Computed values

According to r²SCAN with spin–orbit coupling, tetragonal CsPb2Cl5 (I4/mcm) has an electronic band gap at the r2SCAN+SOC level of 3.48 eV. As measured, CsPb2Cl5 (I4/mcm) has an optical gap of 4.27 eV (tetragonal layered, optical absorption). According to r²SCAN with spin–orbit coupling, cubic ordered Sr₀.₂₅Ca₀.₇₅O (Pm3̄m) has an electronic band gap at the r2SCAN+SOC level of 3.86 eV. According to r²SCAN with spin–orbit coupling, triclinic C₂₀H₂₀N₂O₈ (P1̄) has an electronic band gap at the r2SCAN+SOC level of 3.34 eV. At the r²SCAN with spin–orbit coupling level, LiTaSiO5 (C2/c) shows an electronic band gap at the r2SCAN+SOC level of 4.29 eV. At the r²SCAN with spin–orbit coupling level, monoclinic C₈H₁₆N₆S₂ (C2/c) shows an electronic band gap at the r2SCAN+SOC level of 1.76 eV. According to r²SCAN with spin–orbit coupling, RbZnBrCl2 (P21/m) has an electronic band gap at the r2SCAN+SOC level of 4.74 eV. At the r²SCAN with spin–orbit coupling level, triclinic SrSn₄Se₆ (strontium tin selenide) (P1) shows an electronic band gap at the r2SCAN+SOC level of 1.06 eV. According to r²SCAN with spin–orbit coupling, tetragonal Al₂AsSe₄ (P4/nnc) has an electronic band gap at the r2SCAN+SOC level of 1.95 eV.